Li2PbF6 (R3) was studied in r2SCAN, where its volume per atom equals 12.2 A^3/atom.

ordered In0.25Al0.75As0.75P0.25 (Amm2) was studied in r2SCAN, where its volume per atom equals 23.5 A^3/atom.

Within r2SCAN, Bi2Ir2O7 pyrochlore (uniaxial [111] strain of -0.8%) is found to have a volume per atom of 12.6 A^3/atom.

MnGa2Al6 (P-62m) (uniaxial [0001] strain of -2%) was studied in HSE06, where its volume per atom equals 15.4 A^3/atom.

HfW4Se10 (P-3m1) was studied in GFN1-xTB (tight binding), where its volume per atom equals 19.4 A^3/atom.

Within PET-OMat-S (machine-learned potential), Ca2Pd3As (R-3m) is found to have a volume per atom of 19.3 A^3/atom.

cubic perovskite BaFeO3 (uniaxial [001] strain of -1.2%) was studied in TM, where its volume per atom equals 12.0 A^3/atom. Experiment gives unstrained BaFeO3 (R3m) a volume of 13.08 Å³/atom (293 K, diffraction).

ordered Hf0.75Zr0.25O2 (P-4m2) was studied in SevenNet-l3i5 (machine-learned potential), where its volume per atom equals 11.4 A^3/atom.

Within CHGNet 0.3.0 (machine-learned potential), HfTi2Cu4Si4 (Imm2) (+1% biaxial strain in the (010) plane) is found to have a volume per atom of 14.1 A^3/atom.

Within PBEsol, AgInVF6 (F-43m) is found to have a volume per atom of 16.8 A^3/atom.

C2N2Te3 (Pnma) (biaxial ε∥ = +2.4%, (100) plane) was studied in r2SCAN+D3(BJ), where its volume per atom equals 26.3 A^3/atom.

PbTi3O7 (P21/m) (uniaxial [100] strain of -3%) was studied in PBEsol, where its volume per atom equals 11.9 A^3/atom.

Ag2Zn2AlGaSe6 (P1) (-3% uniaxial strain along [010]) was studied in r2SCAN+D3(BJ), where its volume per atom equals 23.5 A^3/atom.

Ni3Fe (P63/mmc) was studied in LDA, where its volume per atom equals 10.2 A^3/atom. Experimentally, Ni3Fe (Pm-3m) has a volume of 11.14 Å³/atom (diffraction).

CuPtNi2Al2 (Amm2) (uniaxial [001] strain of -0.8%) was studied in HSE06, where its volume per atom equals 12.5 A^3/atom.

Within PBEsol, Ga2AlP3 (Cm) (Cm order with 39% unlike pairs) is found to have a volume per atom of 20.2 A^3/atom.